First-principles data

According to HSE, Al2In3N3P2 (R3m) has a ΔE_f of -0.3 eV atom⁻¹. At the r²SCAN level, Ba4SiGeO8 (Pmn21) shows an average volume per atom of 16 Å³ per atom. At the DFT-LDA level, BiCu2LaO2Se2 (P4mm) shows a ΔE_f of -1.5 eV atom⁻¹. According to HSE, Mn2Sb (dimanganese antimonide) (P4/nmm) (remark: not the ground state; doubtful) has an average volume per atom of 21 Å³ per atom. In experiments on it, the volume is 18.17 Å³/atom (diffraction). According to GGA-PBEsol, AlRh2Ti (I4/mmm) has a minimum optical phonon frequency ω_min at the Γ point (imaginary modes negative) of 146.8 cm⁻¹, a phonon-limited basal-plane resistivity at 300 K of 86.65 μΩ cm, a c-axis ρ_e-ph at 300 K of 11.99 μΩ cm, an electron-phonon mass enhancement parameter λ of 0.409 and a mean free path of electrons at 300 K of 9.355 nm. According to PBEsol+D3(BJ)-ATM, CdBeO2 (P-4m2) has a relative energy E_rel (reference: Pmn21 structure) of 81.26 meV/atom. At the GGA-PBEsol level, Cs3Ag2AuCl6 (C2/m) shows a ΔE_f of -1.2 eV atom⁻¹. At the r²SCAN level, PbTl2HgCl4 (C2/m) (under biaxial strain of -1% in the (100) plane) shows a cell length a of 13.76 Å, a unit cell dimension b of 4.327 Å, a c-axis lattice parameter of 8.914 Å, a ρ of 6.419 g/cc, an avg. NN distance r_NN of 3.007 Å and a distance from chlorine to the closest atom in its first coordination shell of 2.878 Å. According to GGA-PBEsol, Ca2RbCl5 (Immm) (under 1.5 GPa) (remark: without LO-TO splitting) has a highest optical phonon frequency at Γ of 275 cm⁻¹. According to r²SCAN, Al3P2Sb (I-4m2) (uniaxial strain ∥ [001]: -1%) has a computed energy band gap of 1.3 eV. At the r2SCAN+D3(BJ) level, SnTiSe4 (C2/m) (+2.4% biaxial (100) strain at constant perpendicular cell length) (remark: without LO-TO splitting) shows a highest optical phonon frequency at Γ of 268 cm⁻¹. At the r²SCAN level, Ru4YLa (F-43m) shows an electronic density of states near the Fermi level (within about 0.2 eV) of 1.149 states/eV per atom, a ħω_p (directional average) of 3.714 eV and a bulk resistivity × MFP, directional mean of 13.12 10⁻¹⁶ Ω m².